Experiment gives LaGa2 (P6/mmm) a volume of 23.79 Å³/atom (diffraction). LaGa2 in Imma was studied in optB88-vdW, where its average volume per atom equals 23.6 A^3/atom. Al$_{2}$PAs in #156 (+3% [0001] uniaxial strain) was studied in PET-OMAD-S (machine-learned potential), where its average volume per atom equals 22.0 A^3/atom. Within GGA-PBEsol, TaNbAsP in #44 (biaxially strained by -0.8% in the (100) plane) is found to have an average volume per atom of 16.1 A^3/atom. Within SevenNet-0+D3(BJ) (machine-learned potential), 1T-HfSe2 in P-3m1 (-0.75% biaxial strain in the (0001) plane) is found to have an average volume per atom of 23.9 A^3/atom. Li$_{2}$GaAlO$_{4}$ in #12 (biaxially strained by +1% in the (001) plane) was studied in SevenNet-l3i5 (machine-learned potential), where its average volume per atom equals 8.9 A^3/atom. Within SevenNet-0 (machine-learned potential), RuCo$_{3}$Si$_{4}$ in #146 (-1.5% [1$\bar{1}$00] uniaxial strain) is found to have an average volume per atom of 11.4 A^3/atom. Within PET-OMat-S (machine-learned potential), CuCd$_{4}$As$_{3}$ in #187 (at 1 GPa) is found to have an average volume per atom of 22.4 A^3/atom. Nb$_{4}$ZrN$_{5}$ in #71 was studied in PET-MAD-S 1.6 (machine-learned potential), where its average volume per atom equals 11.1 A^3/atom. AgInSn$_{2}$ in #187 was studied in r²SCAN, where its average volume per atom equals 26.0 A^3/atom. Within PET-MAD-S 1.6 (machine-learned potential), Sn$_{2}$GeSi$_{2}$ in #160 is found to have an average volume per atom of 26.5 A^3/atom. CoNi$_{4}$Si$_{10}$ in #139 was studied in SevenNet-l3i5 (machine-learned potential), where its average volume per atom equals 13.2 A^3/atom. Within PBE+D3(BJ), AlB7As8 in Pmm2 is found to have an average volume per atom of 18.3 A^3/atom.